When As2Se3 (C2/m) is measured, the volume is 23.13 Å³/atom (diffraction).
Task: estimate the r2SCAN+rVV10 result for As₂Se₃ [C2/m].
Answer: average volume per atom 24.2 A^3/atom

Task: estimate the PET-MAD-S 1.6 (machine-learned potential) result for InAlN₂ [P3m1].
Answer: average volume per atom 12.9 A^3/atom

Task: estimate the PET-OMat-S (machine-learned potential) result for TiSi₃C₄ [P3m1].
Answer: formation enthalpy -0.17 eV per atom

Task: estimate the r2SCAN result for InAl₃P₂As₂ [Pmm2].
Answer: average volume per atom 22.9 A^3/atom

Task: estimate the TASK result for KLaSn₂O₆ [P4/mmm] (uniaxial strain ε = +1.5% along [001]).
Answer: calculated minimum direct band gap 3.386 eV

Task: estimate the PBE+D3(BJ) result for HfPtSe4 [P2/m] (-1.2% biaxial strain in the (100) plane).
Answer: average volume per atom 22.1 A^3/atom

In experiments on YNi3 (R-3m), the saturation moment per atom is 0.03 μB (magnetic measurement).
Task: estimate the PBEsol result for YNi₃ [Pm3̄m].
Answer: magnetic moment 0.11 μ_B/atom

Q: What does rev-vdW-DF2 give for GeSb₂S₄ [R3m]?
A: The mass per unit volume is 4.532 g/cc, the average nearest-neighbor distance is 2.661 Å, the cell length a is 3.863 Å, the unit-cell parameter c is 37.79 Å and the closest interatomic contact involving germanium is 2.526 Å.

Task: estimate the MACE-MPA-0 (machine-learned potential) result for CuAu-ordered GaAlAs2 [P-4m2] (-1.5% uniaxial strain along [100]).
Answer: strain energy 1.597 meV per atom and longitudinal stress in uniaxial tension (+) or compression (−) -1.451 GPa

Q: What does r2SCAN give for HfTa2ZrSi4 [Pmm2] (-2% biaxial strain in the (001) plane)?
A: The average volume per atom is 16.9 A^3/atom.

Q: What does revTPSS give for Sn₂SSe [P4/mmm]?
A: The average volume per atom is 25.6 A^3/atom.

In experiments on unstrained ZnSe (F-43m), the volume is 22.76 Å³/atom (diffraction).
Q: What does PBEsol give for ZnSe (uniaxial strain ε = +1.2% along [110])?
A: The average volume per atom is 22.5 A^3/atom.